Simulation summary

| formula | space group | case | theory | atomic volume [Å^3/atom] | experiment |
|---|---|---|---|---|---|
| Li₂AgTaO₄ | P6̄m2, hexagonal | - | DFT (PBEsol) | 12.8 | - |
| ZrTiN₂ | P6̄m2, hexagonal | - | DFT (PBEsol) | 10.6 | - |
| rock-salt AlAs | Fm-3m | - | DFT (PBEsol) | 18.1 | AlAs (F-43m): volume = 22.67 Å³/atom (diffraction) |
| LuN | Fm3̄m, cubic | biaxially strained by +0.8% in the (001) plane | DFT (PBEsol) | 13.1 | unstrained LuN (Fm-3m): volume = 13.53 Å³/atom (diffraction) |
| scheelite SrWO₄ | I4₁/a, tetragonal | - | PET-MAD-S 1.6 (machine-learned potential) | 14.6 | - |
| WZr₃SeTe₇ | Pm, monoclinic | - | rev-vdW-DF2 | 28.4 | - |
| Li₂RhAlO₄ | P3̄m1, trigonal | - | SCAN | 10.6 | - |
| TaReS4 | P-6m2 | - | DFT (LDA) | 17.3 | - |